{"formula": "Fe2Co3Pt3", "sg": "P-4m2", "xc": "EAM (force field)", "cell volume per atom [Å³ per atom]": 12}
{"formula": "WNbSe4", "sg": "P-6m2", "xc": "rev-vdW-DF2", "cell volume per atom [Å³ per atom]": 21}
{"formula": "Ti3Nb2N5", "sg": "R-3m", "case": "biaxial ε∥ = -3.6%, (10-10) plane", "xc": "PET-MAD-S 1.6 (machine-learned potential)", "cell volume per atom [Å³ per atom]": 10}
{"formula": "Al2Se2Te", "sg": "R3m", "xc": "DFT-LDA", "cell volume per atom [Å³ per atom]": 22}
{"formula": "SrSnNCl", "sg": "R3m", "xc": "PET-MAD-S 1.6 (machine-learned potential)", "cell volume per atom [Å³ per atom]": 24}
{"formula": "ordered Zr0.25Ti0.75Si", "sg": "Pmm2", "xc": "MACE-MPA-0 (machine-learned potential)", "cell volume per atom [Å³ per atom]": 16}
{"formula": "Cr2OSI2", "sg": "Pmm2", "case": "1 GPa", "xc": "r2SCAN+rVV10", "cell volume per atom [Å³ per atom]": 22}
{"formula": "HfPtS2Se2", "sg": "P2/m", "xc": "rVV10", "cell volume per atom [Å³ per atom]": 23}
{"formula": "rocksalt germanium selenide", "sg": "Fm-3m", "experimental value": "GeSe (Pnma): volume 22.91 Å³/atom (diffraction)", "xc": "DFT (PBEsol)", "cell volume per atom [Å³ per atom]": 22}
{"formula": "Ag", "sg": "Fm-3m", "experimental value": "volume 16.87 Å³/atom (diffraction)", "xc": "r2SCAN meta-GGA", "cell volume per atom [Å³ per atom]": 17}
{"formula": "ordered Cd0.5Zn0.5O", "sg": "P3m1", "xc": "DFT (PBEsol)", "cell volume per atom [Å³ per atom]": 14}
{"formula": "ordered TiSi0.5Ge0.5", "sg": "Pmmm", "xc": "DFT-LDA", "cell volume per atom [Å³ per atom]": 14}
{"formula": "Zn2Al2O5", "sg": "P63/mmc", "case": "at 12 GPa", "xc": "PET-OMat-S (machine-learned potential)", "cell volume per atom [Å³ per atom]": 10}
{"formula": "YLuSe2F2", "sg": "R-3m", "xc": "MACE-MPA-0 (machine-learned potential)", "cell volume per atom [Å³ per atom]": 21}
{"formula": "magnesium orthosilicate", "sg": "P-3m1", "experimental value": "Mg2SiO4 (Pnma): volume 10.34 Å³/atom (diffraction)", "xc": "DFT (PBEsol)", "cell volume per atom [Å³ per atom]": 10}
{"formula": "ordered Sn0.25Si0.25Ge0.5", "sg": "R3m", "xc": "DFT (PBEsol)", "cell volume per atom [Å³ per atom]": 25}
{"formula": "Mg2SSe", "sg": "P-4m2", "xc": "r2SCAN+D3(BJ)-ATM", "cell volume per atom [Å³ per atom]": 24}
{"formula": "tricobalt tetrasulfide", "sg": "Fd-3m", "case": "ε_[001] = +1.6%, uniaxial", "experimental value": "unstrained Co3S4 (Fd-3m): volume 14.91 Å³/atom (diffraction)", "xc": "PET-MAD-S 1.6 (machine-learned potential)", "cell volume per atom [Å³ per atom]": 14}
{"formula": "ordered Hf0.8Zr0.2N", "sg": "R-3m", "xc": "PET-MAD-S 1.6 (machine-learned potential)", "cell volume per atom [Å³ per atom]": 12}
{"formula": "zirconium nitride", "sg": "P63/mmc", "case": "biaxial ε∥ = -0.5%, (0001) plane", "experimental value": "unstrained ZrN (Fm-3m): volume 11.99 Å³/atom (diffraction)", "xc": "CHGNet 0.3.0 (machine-learned potential)", "cell volume per atom [Å³ per atom]": 12}
{"formula": "Lu2Y", "sg": "R-3m", "xc": "PET-MAD-S 1.6 (machine-learned potential)", "cell volume per atom [Å³ per atom]": 30}
{"formula": "Rb2PtS2", "sg": "Immm", "case": "ε_[100] = -2.4%, uniaxial", "experimental value": "unstrained Rb2PtS2 (Immm): volume 26.33 Å³/atom (diffraction)", "xc": "DFT (PBE)", "cell volume per atom [Å³ per atom]": 27}
{"formula": "Sc2InAl2N5", "sg": "R-3m", "case": "R-3m-ordered, unlike-pair fraction 25%", "xc": "PET-OMat-S (machine-learned potential)", "cell volume per atom [Å³ per atom]": 11}
{"formula": "LiCuS", "sg": "F-43m", "case": "at 8 GPa", "xc": "DFT (PBEsol)", "cell volume per atom [Å³ per atom]": 13}
{"formula": "TiTaSi4", "sg": "C2/m", "case": "biaxial ε∥ = +1%, (001) plane", "xc": "DFT (PBEsol)", "cell volume per atom [Å³ per atom]": 14}
{"formula": "WVC2", "sg": "Pmm2", "case": "biaxial ε∥ = -0.75%, (100) plane", "xc": "revPBE", "cell volume per atom [Å³ per atom]": 10}
{"formula": "ReSSe", "sg": "P-1", "xc": "PET-OMat-S+D3(BJ) (machine-learned potential)", "cell volume per atom [Å³ per atom]": 19}
{"formula": "PbZnSTe", "sg": "R3m", "xc": "DFT-LDA", "cell volume per atom [Å³ per atom]": 28}
{"formula": "YSc2InN4", "sg": "P2/m", "case": "ε_[001] = -1%, uniaxial", "xc": "PET-MAD-S 1.6 (machine-learned potential)", "cell volume per atom [Å³ per atom]": 12}
{"formula": "Pb3S2Se", "sg": "P-3m1", "xc": "DFT (PBEsol)", "cell volume per atom [Å³ per atom]": 27}
{"formula": "palladium monosilicide", "sg": "P63/mmc", "experimental value": "PdSi (Pnma): volume 14.51 Å³/atom (diffraction)", "xc": "DFT-LDA", "cell volume per atom [Å³ per atom]": 15}
{"formula": "K2AuBi", "sg": "F-43m", "xc": "DFT (PBE)", "cell volume per atom [Å³ per atom]": 30}